First-principles data

r2SCAN meta-GGA run on Pd₄PtNiMg₆ [I4/mmm, tetragonal], +1.6% uniaxial deformation along [001], cell otherwise fixed finished: lowest optical-branch frequency at the BZ center (negative for an imaginary mode) = 80.14 cm-1
HSE06 hybrid DFT run on Ba3SrCa2S6 [Cm] finished: volume = 28.6 Å³ per atom
WC run on KRb₂TeH [P4/mmm, tetragonal], +3% uniaxial deformation along [100], cell otherwise fixed finished: E_strain = 2.709 meV per atom, uniaxial tensile stress (negative in compression) = 0.925 GPa
DFT (PBEsol) run on Al₂PAs [R3̄m, rhombohedral] finished: bulk modulus B = 98 GPa
optB86b-vdW run on 1T-NbTe₂, +2.25% strain applied along the [112̄0] axis finished: volume = 26.6 Å³ per atom; vs experiment: unstrained NbTe2 (C2/m): volume 26.20 Å³/atom (diffraction)
MACE-MPA-0+D3(BJ) (machine-learned potential) run on Sn₂Li₄Se₃STe₂ [P1, triclinic] finished: enthalpy of formation = -0.78 eV per atom
DFT (PBEsol) run on Ru₄CrNb₃ [Im3̄m, cubic] finished: lowest optical-branch frequency at the BZ center (negative for an imaginary mode) = -34.27 cm-1
BLYP run on VFe [Pm-3m] (remark: doubtful) finished: enthalpy of formation = -0.11 eV per atom
PET-OMAD-S (machine-learned potential) run on ZnAg5 [P4/mmm] finished: Voigt–Reuss–Hill shear modulus = 38.66 GPa, isotropic Young's modulus in the Voigt–Reuss–Hill (VRH) scheme = 104.1 GPa, second-order elastic constant C11 = 173.5 GPa, second-order elastic constant C12 = 68.88 GPa, second-order elastic constant C13 = 98.71 GPa, second-order elastic constant C33 = 138.8 GPa
r2SCAN meta-GGA run on TiSi3O8 [Cmmm] finished: density = 4.269 g cm⁻³, average nearest-neighbor distance = 1.788 Å, lattice parameter along the a axis = 6.012 Å, cell parameter along the b axis = 6.115 Å, c-axis lattice parameter = 5.504 Å, mean bond length between the Ti site and its 6 nearest neighbours = 1.920 Å
r2SCAN meta-GGA run on Hf3TiN4 [P4/mmm] finished: electronic DOS in a window of about ±0.2 eV centered on the Fermi energy = 0.353 states/eV per atom
EAM (force field) run on Ag₅Pt [P6̄2m, hexagonal] finished: bulk modulus B = 121 GPa
rMS-RPBEl run on SrNiP [P-6m2] finished: electronic DOS in a window of about ±0.2 eV centered on the Fermi energy = 0.596 states/eV per atom, mean Fermi speed = 4.466 10⁵ m/s
r2SCAN meta-GGA run on Tl₂CaBr₄ [C2/m, monoclinic] finished: theoretical direct gap E_g,dir = 3.934 eV
DFT (PBEsol) run on In2AlGaS4 [P1] finished: m_e* = 0.27 m0
PET-MAD-S 1.6 (machine-learned potential) run on ScGaN2 [P3m1] finished: volume = 12.9 Å³ per atom